First-principles data

| Crystal | Space group | Case | Method | Remark | Result | measured |
|---|---|---|---|---|---|---|
| α-PbO2-type SnO2 | Pbcn | - | HSE06 hybrid DFT | - | computed band gap 3.02 eV | SnO2 (Pbcn): band gap = 3.74 eV (film, optical transmission) |
| Al2BiYO6 | P-3m1, No. 164 | - | MACE-MPA-0 (machine-learned potential) | - | volume 12.6 Å³/atom | - |
| Pt2Te3 | R-3m, No. 166 | - | r2SCAN meta-GGA | - | computed band gap 0.00 eV | - |
| AlInO3 | P63/mmc, No. 194 | ε_biax = +2% in the (10-10) plane | PET-OMAD-S (machine-learned potential) | without LO-TO splitting | highest zone-center phonon 705 cm-1 | - |